DFT results

Cd1 Se1 Te4 Zn4 (R3m) | PET-OMat-S (machine-learned potential) | volume per atom 30 A^3/atom
NaSrP (F-43m) | PBEsol | volume per atom 28 A^3/atom
NiSi2 (Fm-3m) | PBEsol | volume per atom 13 A^3/atom [observed: volume = 13.17 Å³/atom (diffraction)]
GdRbS2 (R-3m) | HSE06 | volume per atom 28 A^3/atom [observed: volume = 27.92 Å³/atom (293 K, diffraction)]